First-principles data

We ran HSE06 on ZnAlNO (Pmc2_1) and found that its a-axis length is 3.149 Å, its b-axis lattice constant is 5.535 Å, its unit-cell edge length c is 5.089 Å, its D_calc is 4.583 g cm⁻³ and its average nearest-neighbor distance is 1.866 Å.
We ran r²SCAN on ordered Hf0.25Zr0.75TiGe (Amm2) ((010) in-plane biaxial strain of -3.6%) and found that its atomic volume is 17.1 Å³ per atom.
When epsilon-dititanium nitride is calculated with PET-OMat-S (machine-learned potential), the atomic volume is 12.4 Å³ per atom. As measured, it has a volume of 12.37 Å³/atom (diffraction).
When MgTiFe4 (F-43m) is calculated with SevenNet-0 (machine-learned potential), the atomic volume is 12.9 Å³ per atom.
We ran r²SCAN on AuSnSb (P3m1) and found that its elastic stiffness coefficient c13 is 55.89 GPa, its elastic stiffness coefficient c33 is 90.32 GPa, its elastic stiffness coefficient c44 is 34.03 GPa, its Poisson's ratio (Hill) is 0.363, its longitudinal wave velocity of the polycrystalline aggregate is 2.985 km s⁻¹ and its polycrystalline transverse sound velocity is 1.383 km s⁻¹.
We ran LDA on Cu2SnTe3 (P2_1/m) (in the Cu2TiTe3 lattice) and found that its average DOS within approximately ±0.4 eV of the Fermi level is 0.507 states/eV per atom.
We ran HSE06 on NbPt2SSe5 (P3m1) (remark: doubtful: it includes the strain energy of another functional's geometry) and found that its ΔE_f is -0.61 eV atom⁻¹.
We ran PBEsol on dinickel boride (Ni2B) (I4/mcm) (-0.5% axial strain in the [001] direction) and found that its computed electronic band gap is 0.00 eV. Experiment gives unstrained Ni2B (I4/mcm) a band gap of 0 eV (metallic, no gap).